Sc2CBr [R-3m, rhombohedral] by DFT-r2SCAN → computed band gap 0.00 eV
lithium fluoride [P6_3/mmc, hexagonal] by DFT-HSE06 → computed band gap 11.51 eV [experimental value: LiF (Fm-3m): band gap = 14.2 eV]
SrZn(CO3)2 [P-4n2, tetragonal] by DFT-HSE06 → computed band gap 5.55 eV
aluminum oxyfluoride [I4/mmm, tetragonal] by DFT-HSE06 → computed band gap 8.18 eV
minrecordite CaZn(CO3)2 by DFT-r2SCAN → computed band gap 4.80 eV
BaSrAlF7 [P4/nmm, tetragonal] by DFT-HSE06 → computed band gap 8.52 eV
YZnAsO [P6_3mc, hexagonal] by DFT-HSE06 → computed band gap 1.96 eV [experimental value: YZnAsO (P4/nmm): band gap = 1.9 eV (optical)]
Ca9Sb4As2O2 [I4/m, tetragonal] by DFT-HSE06 → computed band gap 0.98 eV
Mn4PCl5 [I4_1/amd, tetragonal] by r2SCAN+U → computed band gap 2.67 eV
potassium dithioferrate [C2/c, monoclinic] by DFT-r2SCAN → computed band gap 1.26 eV [experimental value: band gap = 0.35 eV]
BaLuMgO2(BO3) [P4bm, tetragonal] by DFT-HSE06 → computed band gap 5.53 eV
CaMgMn2Si2 [P4mm, tetragonal] by DFT-r2SCAN → computed band gap 0.00 eV